Calculations on scandium-doped ZrO2 in the polar Pca2_1 phase, Sc on 12.5% of cation sites with compensating V_O on 3.12% of O sites ((001) film at -2% biaxial strain, one quasi-random Zr28Sc4O62 cell, lowest unconstrained path found for polarization reversal in 32 formula units) with PBEsol (remark: not checked against measurements; the polar phase is strongly distorted; the path passes a structure below both polar states; its saddle is one of uniform reversal) yield a transition-state energy for polarization switching, relative to the initial polar state of 6.9 meV per formula unit. Calculations on a C DB (three Si back bonds) with the DB atom replaced by Sb near the interface of SiO2 on the (0001) and (000-1) faces of 4H-SiC (1.0 Å into the 4H-SiC from interface 2, the C face, (000-1), of 4H-SiC against SiO2) with HSE06 (remark: one site in one model; its depth differs with its charge) yield a total spin moment in charge state +2 of 0.00 Bohr magnetons, a nearest-neighbor distance of the Sb atom, to Si, charge state +2 of 2.517 Å and an IAO atomic charge of Sb for the defect in charge state +2 of 0.47 e. Calculations on Zn on Al's site next to interstitial H in α-Al2O3 in R-3c (charge +1, spin 1/2, about C1 symmetry, nucleus: Al with 6 O at 1.84 to 1.95 Å, 1.93 Å from the atom with the most spin) with HSE06 yield a site spin magnetisation (Voronoi-cell integration) of -0.005 electrons, an integrated s spin density inside the atomic PAW sphere of -0.002 electrons, a p-projected spin magnetization within the atom's PAW sphere of -0.003 electrons and an integrated d spin density inside the atomic PAW sphere of -0.001 electrons. Calculations on interstitial F near the a-Al2O3/a-InGaZn4O7 interface (3.7 Å into the amorphous Al2O3 from interface 1, bonded to 1 Al at charge +1, bonded to 2 Al at charge -1) with HISS (remark: one site in one model; a metastable level in HSE06; the same calculation in HSE06 missed its lab check) yield a (0/-1) charge transition level above the a-InGaZn4O7 VBM of 1.03 eV. With r²SCAN, we obtain for an O atom (bonded to 2 In, 1 Ga and 1 Zn; 2.81 Å from the defect) at interstitial H (charge -1; as H on metal; nearest metals Zn at 1.6 Å, In at 2.4 Å, Ga at 2.9 Å, In at 3.0 Å and In at 3.0 Å) in amorphous In-Ga-Zn-O (In:Ga:Zn = 4:1:1) (remark: such values missed their lab check; a learned potential made the glass; usually not the lowest form at this charge; the sign means little, as η is near 1) a ¹⁷O QCC (C_Q) of 2.72 MHz and a quadrupolar asymmetry parameter η_Q of 0.94. Calculations on cubic ZnS (F-43m) with In on 6.25% of the Zn sites (1.6×10²¹ cm⁻³) (periodic array of neutral dopants, at the undoped r2SCAN lattice, no spin-orbit coupling) with TASK on r²SCAN geometries (remark: not checked against measurements) yield a computed mean energy of the majority-spin in-gap impurity band above the valence band maximum of 2.80 eV, a computed energy of the in-gap impurity band bottom in the majority-spin channel with respect to the valence band edge of 2.61 eV, a computed in-gap IB maximum, E_max − E_v (majority spin) of 2.84 eV, a fractional occupancy f of the majority-spin impurity band within the gap of 100 %, a proportion of the impurity-induced majority-spin gap states residing on indium of 37 % and a percentage of the dopant-induced majority-spin band in the gap residing on the atoms next to indium of 53 %. With PBEsol + non-self-consistent spin-orbit coupling on rescaled r²SCAN geometries, we obtain for an unsupported (10-10) film with a thickness of 0.8 nm, made of Pt2Al3 in #164 (7 atomic layers, both faces Al-terminated) a g(E_F), electronic density of states per atom at the Fermi level of 0.141 states/(eV atom). Calculations on the recoil ejection of O from the surface of bare TiO2(110) (rutile) (kick along the outward normal to the O atom, which has 3 O-Ti bonds to the surface and lies 1.11 Å below the highest atom, 1.15 nm² cell at 0 K) with r²SCAN molecular dynamics (remark: not checked against measurements) yield an estimated outward kinetic energy of the ejected O atom after a recoil of 11.02 eV of 0.52 eV and an estimated outward kinetic energy of the ejected O atom after a recoil of 12.87 eV of 2.59 eV. Calculations on the gas-phase dissociative ionization e⁻ + Ga(NH2)(NHtBu)2 → Ga(NHtBu)2⁺ + NH2 + 2 e⁻ with PBE0-D3(BJ)//ωB97X-D3(BJ) (remark: not checked against measurements) yield a thermodynamic threshold (T = 0 K) of 9.42 eV. Calculations on a C atom (bonded to 3 H and C; one of 4 alike) of intact adsorbed Si(OEt)4 on bare MgO (100) substrate (coverage 0.71 per nm²) with HSE06 ΔSCF on r²SCAN+rVV10 geometries (remark: its lab check passed, but had no case like this) yield a binding energy E_b of the carbon 1s level with respect to the vacuum level of the surface without adsorbates (calibrated to one measured line) of 289.67 eV. Calculations on ScPtGa in #62 with RPBE yield a unit cell dimension a of 6.453 Å, a b-axis lattice constant of 4.401 Å and a lattice parameter c of 7.6338 Å. In the lab, it shows a = 6.308, b = 4.334, c = 7.514 Å (Guinier powder XRD, on the paper's own axes). With RPBE ΔSCF on r²SCAN+rVV10 geometries, we obtain for a surface Ti atom (bonded to 5 N, and to O of the adsorbate; 0.2 Å above the adsorbate-free surface's top heavy atom) beside intact adsorbed HCHO on bare TiN (100) substrate (coverage 0.86 per nm²) (remark: its lab check passed, but had no case like this; its calibration, in a metal, may not carry over) a Ti 2p3/2 binding energy (referenced to the Fermi level, calibrated to one measured line) of 455.40 eV. With PBEsol ΔSCF on HSE06 geometries, we obtain for an N atom (bonded to 3 Ga at 1.86 to 1.88 Å; 0.0 Å from the defect's centre; 1.0 Å into the Al0.25Ga0.75N from the interface at the N face (000-1) of Al0.25Ga0.75N) at an N dangling bond (backed by three Ga) (charge -1; 1.0 Å into the Al0.25Ga0.75N from the interface at the N face (000-1) of Al0.25Ga0.75N) in a stack of Al2O3/Al0.25Ga0.75N(0001) stack (remark: atoms' shifts narrowly missed their lab check; one small model of the interface; the glass has partly ordered) a defect-induced shift in the N 1s binding energy of the same atom of -2.39 eV, an initial-state N 1s binding energy shift relative to the same atom in the defect-free structure of -1.91 eV and a core-hole screening contribution to the N 1s shift with respect to the same atom in the absence of the defect of -0.48 eV. With harmonic transition-state theory on RPBE//rev-vdW-DF2, we obtain for the reaction Al(N(CH3)2)(dmap)* → Al(N(CH3)2)* + dmap* on Al/Cu-terminated η2-CuAl(001) (axes b < c < a) (dmap: 1-dimethylamino-2-propoxide) a base-10 logarithm of the forward reaction rate constant in s⁻¹ at 200 °C of -1.5, a base-10 logarithm of the forward reaction rate constant in s⁻¹ at 300 °C of 1.3, a base-10 logarithm of the forward reaction rate constant in s⁻¹ at 400 °C of 3.3 and a log10 of the reverse reaction rate per site in s⁻¹ at unit coverages and 300 °C of 4.4. With rev-vdW-DF2, we obtain for the reaction Ru(cymene)(chd)* → Ru(cymene)* + chd* on Ru(10-15) precovered with 5.9 CO per nm² (1.69 nm² cell, chd: 1,3-cyclohexadiene, cymene: p-cymene) (remark: this method missed its lab check on clean surfaces' barriers) a transition-state energy relative to that on the clean surface, both referenced to the gas phase of 1.42 eV. With RPBE//rev-vdW-DF2, we obtain for adsorbed I2 on the Al-terminated ZrAl3(110) slab in the D0₂₃ structure (remark: the same calculation in rev-vdW-DF2 missed its lab check; some starts fell apart, so it may be short-lived) a surface binding energy of the adsorbate, E_b (negative if bound) of -1.10 eV and a formation energy w.r.t. HI(g) + H2(g) of -1.03 eV.